{"compound": "Na4BaAs2", "space_group": "R-3m", "method": "DFT (r2SCAN)", "cell volume per atom [Å³/atom]": 26.9}
{"compound": "Be2Zn3S5", "space_group": "R3m", "method": "hybrid DFT (HSE06)", "computed bandgap [eV]": 3.88}
{"compound": "Al3B3P4As2", "space_group": "P3m1", "method": "hybrid DFT (HSE06)", "ΔE_f [eV/atom]": -0.24}
{"compound": "In3Al2N4Sb", "space_group": "R3m", "system": "at 1.5 GPa", "method": "DFT-LDA", "N(E) within ~0.2 eV of E_F [states/eV per atom]": 0.166}
{"compound": "Ti6O", "space_group": "P-31c", "system": "(10-10) plane strained biaxially by +2.4%", "method": "SevenNet-0 (machine-learned potential)", "cell volume per atom [Å³/atom]": 15.5, "lab value": "unstrained Ti6O (P-31c): volume 15.49 Å³/atom (diffraction)"}
{"compound": "La3RuGa2Zn3", "space_group": "P-62m", "method": "DFT (PBEsol)", "elastic tensor component C33 [GPa]": 121.5, "elastic tensor component C44 [GPa]": 49.45, "VRH Poisson's ratio": 0.296, "polycrystalline longitudinal elastic wave velocity v_l [km/s]": 3.699, "Debye temperature from elastic constants [K]": 239.9}
{"compound": "Sr2UCu2S5", "space_group": "C2/m", "system": "+2% [001] uniaxial strain", "method": "MACE-MPA-0 (machine-learned potential)", "cell volume per atom [Å³/atom]": 22.1}
{"compound": "V5S4", "space_group": "I4/m", "system": "+1% uniaxial strain along [001]", "method": "PET-OMAD-S (machine-learned potential)", "cell volume per atom [Å³/atom]": 13.7, "lab value": "unstrained V5S4 (I4/m): volume 14.47 Å³/atom (diffraction)"}
{"compound": "BaGe4O9", "space_group": "P321", "system": "+1.6% biaxial strain in the (11-20) plane", "method": "r2SCAN+rVV10", "cell volume per atom [Å³/atom]": 13.4, "lab value": "unstrained BaGe4O9 (P3): volume 13.17 Å³/atom (diffraction)"}
{"compound": "MnCuZn6", "space_group": "Fm-3m", "method": "DFT (PBEsol)", "remark": "not the ground state", "N(E) within ~0.2 eV of E_F [states/eV per atom]": 0.411, "spin polarisation in the vicinity of the Fermi level [%]": 0.49, "maximum spin magnetic moment on a single atom [μB]": 2.278}
{"compound": "Mn4P3", "space_group": "C2/m", "method": "DFT (r2SCAN)", "N(E) within ~0.4 eV of E_F [states/eV per atom]": 0.524, "spin polarisation in the vicinity of the Fermi level [%]": -18.32, "maximum spin magnetic moment on a single atom [μB]": 3.300}
{"compound": "ReTe2 (rhenium ditelluride)", "space_group": "P6_3/mmc", "method": "rev-vdW-DF2", "ΔE_f [eV/atom]": 0.23}
{"compound": "RbUO3Cl", "space_group": "P2_1/m", "system": "+3% [100] uniaxial strain, lateral dimensions fixed", "method": "DFT (r2SCAN)", "remark": "without LO-TO splitting", "maximum zone-center phonon frequency (no LO-TO splitting) [cm-1]": 834}
{"compound": "WNb5Al2", "space_group": "P-4m2", "method": "BEEF-vdW", "N(E) within ~0.2 eV of E_F [states/eV per atom]": 1.270}
{"compound": "InGa3Al4N8", "space_group": "P3m1", "system": "+0.75% [0001] uniaxial strain", "method": "hybrid DFT (HSE06)", "cell volume per atom [Å³/atom]": 11.4}
{"compound": "HfGe2", "space_group": "Cmcm", "method": "DFT (r2SCAN)", "cell volume per atom [Å³/atom]": 17.7, "lab value": "volume 18.03 Å³/atom (diffraction)"}
{"compound": "Hf3S5Te", "space_group": "P3m1", "method": "vdW-DF-cx", "remark": "doubtful: it includes the strain energy of another functional's geometry", "ΔE_f [eV/atom]": -1.62}
{"compound": "IrPt2Cu3", "space_group": "Pmmm", "system": "on the lattice of CoPt2Cu3", "method": "PBEsol+SOC", "computed bandgap [eV]": 0.00}
{"compound": "AgHgAl2O4", "space_group": "P-6m2", "method": "SCAN", "cell volume per atom [Å³/atom]": 11.5}
{"compound": "C4H2N2O4", "space_group": "P21/c", "system": "at 6 GPa", "method": "rVV10", "remark": "without LO-TO splitting", "maximum zone-center phonon frequency (no LO-TO splitting) [cm-1]": 3092}
{"compound": "Ru7Al", "space_group": "I4/mmm", "method": "DFT (PBEsol)", "cell volume per atom [Å³/atom]": 13.5}
{"compound": "Ti3Co3Al2", "space_group": "R32", "method": "DFT (r2SCAN)", "density [g/cm^3]": 5.796, "mean distance to the closest neighbouring atom [angstrom]": 2.460, "unit-cell parameter a [angstrom]": 6.951, "lattice constant c [angstrom]": 7.690, "average of the 12 shortest interatomic distances from the Ti site [angstrom]": 2.708}
{"compound": "PbMo6C3Ge4", "space_group": "R3m", "method": "PET-MAD-S 1.6 (machine-learned potential)", "cell volume per atom [Å³/atom]": 15.5}
{"compound": "La2CoNiCu2Si4", "space_group": "P4mm", "system": "(110) plane strained biaxially by +3%", "method": "DFT (PBEsol)", "total energy per atom referenced to zero strain [meV atom⁻¹]": 17.28, "mean in-plane normal stress in the tension-positive convention [GPa]": 5.565}
{"compound": "Ca2NCl (calcium nitride chloride)", "space_group": "R-3m", "system": "+3% shear, axes [1-100] and [11-20]", "method": "HSE06@PBE", "computed bandgap [eV]": 3.58}
{"compound": "WMnFeZn", "space_group": "F-43m", "system": "on the lattice of WMnFeAl", "method": "PBEsol+SOC", "net spin moment [μB/atom]": 0.21}
{"compound": "Ni3Se2", "space_group": "Cmcm", "method": "AM05", "N(E) within ~0.2 eV of E_F [states/eV per atom]": 0.857}
{"compound": "Lu3NbO7", "space_group": "Pnma", "method": "DFT-LDA", "remark": "doubtful", "m_e* [m_0]": 2.99}
{"compound": "IrBiS", "space_group": "P213", "system": "-3.6% uniaxial strain along [001]", "method": "r2SCAN+D3(BJ)+SOC", "computed smallest valence-to-conduction band gap at the same k-point [eV]": 1.062}
{"compound": "IrWO4", "space_group": "I4_1md", "system": "+1.6% [100] uniaxial strain", "method": "vdW-DF-cx", "N(E) within ~0.4 eV of E_F [states/eV per atom]": 0.495}
{"compound": "ZnAl4As4S", "space_group": "R3m", "method": "TASK", "hole effective mass m_h* harmonically averaged over directions [m_0]": 0.395}
{"compound": "36H-carborundum", "system": "+4.5% [0001] uniaxial strain", "method": "r2SCAN+D4", "computed bandgap [eV]": 2.02, "lab value": "unstrained SiC (4H, P63mc): band gap 3.26 eV (below 5 K)"}